{"compound": "SrKCO3F", "space_group": "P-6m2, hexagonal", "system": "(11-20) face, film thickness 7.8 Å", "method": "r²SCAN", "mean distance to the nearest neighbour [Å]": 1.824, "distance between the film's outermost nuclei [Å]": 7.394, "shortest distance between two atoms [Å]": 1.261}
{"compound": "NiCo5Fe6", "space_group": "Cmmm, orthorhombic", "method": "GGA-PBEsol", "formation energy [eV/atom]": 0.0}
{"compound": "beta-pyrochlore Os2CsO6", "system": "neutral osmium-site vacancy (V_Os), 36-atom host supercell", "method": "r²SCAN", "remark": "doubtful: the average over energy may be far from the value at the Fermi level itself, and can even change the other way", "density of states within about 0.4 eV of the Fermi level [states/eV per atom]": 0.460}
{"compound": "BiSn5Na2", "space_group": "I4/mmm, tetragonal", "method": "GGA-PBEsol", "remark": "doubtful: the cell and its end members may not have kept one structure", "energy of mixing from NaSn3 and NaBi3 in the Pm-3m structure [meV/atom]": -2.502}
{"compound": "Cd2SSe", "space_group": "P3m1, trigonal", "system": "(11-20) face, film thickness 8.4 Å", "method": "Stillinger-Weber (force field)", "surface energy [J/m2]": 0.8}
{"compound": "antimony sulfoiodide", "space_group": "Pnma, orthorhombic", "system": "iodine-site tellurium (Te_I), sublattice concentration 1/8", "method": "r²SCAN+rVV10", "net spin moment of the cell [μB]": 1, "largest spin moment on one atom [μB]": 0.410}
{"compound": "Sn2SSe", "space_group": "Amm2, orthorhombic", "system": "sheet, thickness 1 layer", "method": "DFT-LDA", "remark": "doubtful", "electron affinity [eV]": 3.6}
{"compound": "ErCsSe4", "space_group": "P4/nbm, tetragonal", "method": "HSE06+D3(BJ)-ATM", "remark": "not the ground state", "magnetic moment [μB/atom]": 0.5}
{"compound": "α-quartz silica", "system": "(0001) face, film thickness 5.4 Å", "method": "r²SCAN", "ionization potential [eV]": 8.6, "experimental value": "SiO2 (amorphous): ionisation energy = 9.4 eV"}
{"compound": "Al4GaAs5", "space_group": "Imm2, orthorhombic", "system": "(100) face, film thickness 4.0 Å", "method": "GGA-PBE", "electron affinity [eV]": 3.7}
{"compound": "AgAu", "space_group": "P-6m2, hexagonal", "system": "(11-20) face, film thickness 7.2 Å", "method": "GGA-PBE", "remark": "doubtful: it includes the strain energy of another functional's geometry", "surface energy [J/m2]": 1.0}
{"compound": "zirconium titanate", "space_group": "I41/a, tetragonal", "method": "MACE-MPA-0 (machine-learned potential)", "formation energy [eV/atom]": -3.3, "experimental value": "ZrTiO4 (alloy, Pbcn): formation enthalpy = -2024 kJ/mol (298 K, oxide-melt solution calorimetry)"}
{"compound": "AlGaScN3", "space_group": "Imm2, orthorhombic", "system": "(010) face, film thickness 8.8 Å", "method": "GLLB-SC", "calculated smallest direct gap [eV]": 3.751}
{"compound": "InN", "space_group": "F-43m", "system": "(110) surface, 7.1 Å film", "method": "GGA-PBE", "ionization potential [eV]": 5.3}
{"compound": "Na3BSeS2", "space_group": "C2/c, monoclinic", "method": "GGA-PBEsol", "volume [Å³/atom]": 22}
{"compound": "Te6O11Br2", "space_group": "Cmcm", "system": "S substituting for Br, 1 in 4", "method": "PBE+D3(BJ)", "net spin moment of the cell [μB]": 1, "largest spin moment on one atom [μB]": 0.563}